DFT results

We ran r2SCAN on cesium hexafluorohafnate (Cs2HfF6) in Fm-3m and found that its magnetic moment is 0.00 μB per atom.
We ran r2SCAN+rVV10 on petedunnite (CaO6Si2Zn) and found that its magnetic moment is 0.00 μB per atom.
We ran r2SCAN+rVV10 on lithium gallium hydride (LiGaH4) in I4_1/a and found that its ΔE_f is -0.12 eV per atom.
We ran r2SCAN+rVV10 on BiCuHgS3 in Pc and found that its ΔE_f is -0.29 eV per atom.
When Na2CuP in Cmcm is calculated with DD-r2SCANH with spin-orbit coupling, the excess of the smallest direct bandgap over the fundamental bandgap at the DD-r2SCANH level is 0.20 eV.
When MAX-phase CGaMo2 is calculated with r2SCAN, the density is 8.59 g/cm^3, the decomposition energy ΔE_d (compound minus competing phases) is 44 meV/atom, the cohesive energy (E_coh) is 5.55 eV per atom and the DOS(E_F) is 0.54 per eV per atom. Measurements on CGaMo2 (P63/mmc) find a density of 8.79 g/cm³ (theoretical density from lattice parameters).
We ran r2SCAN on PdTe4Y5 in R-3m and found that its magnetic moment is 0.00 μB per atom.
When BaCu6P2 in I4/mmm is calculated with r2SCAN+rVV10, the max. eigenvalue of the ω_p tensor is 4.82 eV and the plasma frequency anisotropy (ω_p,max − ω_p,min) is 0.54 eV.
We ran r2SCAN+D4 on AlSiS3 in P-31m and found that its atomic volume is 19.6 Å3/atom.
We ran r2SCAN+D4 on HfNbHS4 in P3m1 and found that its electron effective mass m* is 0.53 m_0.
We ran HSE06 on RaMg(CO3)2 in R-3m and found that its computed min. direct gap is 6.23 eV.
We ran PBEsol on GaGe2PtSr2 in P-6m2 and found that its degree of current spin polarization (negative when minority-spin dominated) is 0.0 % and its plasma frequency anisotropy (ω_p,max − ω_p,min) is 3.45 eV.
We ran r2SCAN on H3LaNi5 in P6mm and found that its atomic volume is 10.6 Å3/atom.
We ran r2SCAN, harmonic on barium oxide (BaO) in P6_3/mmc and found that its lowest zone-centre optical mode frequency calculated with r2SCAN (negative if imaginary) is 78 cm-1, its max. phonon frequency at q = 0 (r2SCAN, without NAC) is 252 cm-1, its minimum r2SCAN phonon frequency at cell-doubling zone-boundary points (negative if imaginary) is 32 cm-1, its r²SCAN minimum phonon frequency (negative if imaginary, otherwise set to 0) is 0 cm-1, its upper limit of the r2SCAN phonon spectrum is 424 cm-1 and its average phonon frequency (r2SCAN) is 175 cm-1. Experiment gives BaO (Fm-3m) a highest zone-centre phonon of 146 cm⁻¹ (infrared TO mode).
We ran r2SCAN, harmonic on CaSiSr in Pnma and found that its high-to-low edge ratio of the lowest-lying vibrational band gap at the r2SCAN level (1 if no gap opens) is 1, its upper limit of the r2SCAN phonon spectrum is 277 cm-1, its lowest zone-centre optical mode frequency calculated with r2SCAN (negative if imaginary) is 73 cm-1, its r2SCAN Sr-projected mean phonon frequency ⟨ω⟩ is 93 cm-1, its 1D u_rms(Sr) at 298 K (r2SCAN) is 0.118 angstrom and its 1D u_rms(Sr) at 0 K (r2SCAN) is 0.0485 angstrom.
We ran optB88-vdW on CsSnP in P3m1 and found that its magnetic moment is 0.00 μB per atom.
When BaGeHIr in P3m1 is calculated with r2SCAN, the magnetic moment is 0.00 μB per atom.
When Au2YZr in Fm-3m is calculated with PBEsol, the magnetic moment is 0.00 μB per atom.
When PbPtSe in P3_121 is calculated with r2SCAN, the decomposition energy ΔE_d (compound minus competing phases) is 31 meV/atom and the DOS(E_F) is 0.32 per eV per atom.
We ran r2SCAN+D4 on BrF3Hg2 in P3m1 and found that its density is 8.09 g/cm^3 and its decomposition energy ΔE_d (compound minus competing phases) is 80 meV/atom.
We ran r2SCAN on B2Ba2O6Sn in C2/m and found that its electron effective mass m* is 0.89 m_0.
When Pd5Cu2In in P4/mmm is calculated with r2SCAN, the r2SCAN resistivity of a square wire of width 8 nm at 300 K is 22.3 μΩ·cm.
When OsB2 in R-3m is calculated with r2SCAN, the ΔE_f is -0.14 eV per atom.
When B3BeP3V5 in P3m1 is calculated with r2SCAN+rVV10, the ΔE_f is -0.79 eV per atom.
We ran rev-vdW-DF2 on SO2Cl2 in Fdd2 and found that its magnetic moment is 0.00 μB per atom.
We ran r2SCAN+rVV10 on AsLiTe2 in Cc and found that its ΔE_f is -0.42 eV per atom.
We ran crystal optics for second-harmonic generation (r2SCAN+rVV10's bands, shifted to HSE06's gap) on beta-GaO(OH) in Pmn21 (wavelength: 532) and found that its double refraction for 532 nm light is 0.014.
We ran r2SCAN on Cl2InLiTe in Pmn2_1 and found that its density is 3.62 g/cm^3, its decomposition energy ΔE_d (compound minus competing phases) is 41 meV/atom and its cohesive energy (E_coh) is 3.08 eV per atom.
We ran Boltzmann equation in PET-MAD, on a structure that the potential relaxed and DFT didn't on O6Sr2TeZn in P2_1/c (temperature: 300) and found that its relative coherence contribution to the lattice thermal conductivity at 300 K (BTE, machine-learned potential) is 16 %, its 4ph share of the total scattering rate of heat-carrying phonons at 300 K (phonon BTE with an ML potential) is 8 % and its mean free path above which phonons carry half of the heat at 300 K (Boltzmann transport, machine-learned potential) is 13.6 nm.
When CuAsSe3 in P-31m is calculated with r2SCAN, the ΔE_f is -0.01 eV per atom.
We ran r2SCAN+rVV10 on AlIr2Lu2 in Immm (wavelength: 633, thickness: 10) and found that its CIELAB yellow-blue coordinate b* is 6, its chroma √(a*² + b*²) is 7, its solar absorption efficiency of a flat surface is 46 %, its T_vis (daylight, 10 nm thick film) is 37 %, its hyperbolic bandwidth is 0.00 eV and its reflectivity difference ΔR between polarisations at λ = 633 nm is 25 points.
When ordered GeSe0.5S0.5 in R3m is calculated with HSE06, the computed band-gap energy is 0.64 eV. As measured, GeSe0.5S0.5 (alloy, Pnma) has a band gap of 1.38 eV (polarised absorption and photoreflectance).